Computed values

C49-titanium disilicide by PET-OMat-S (machine-learned potential) → volume 14.4 Å³ per atom [experiment: TiSi2 (Fddd): volume = 14.14 Å³/atom (diffraction)]
cubic GeTe [Fm-3m] by PBEsol → volume 25.6 Å³ per atom [experiment: volume = 27.16 Å³/atom (diffraction)]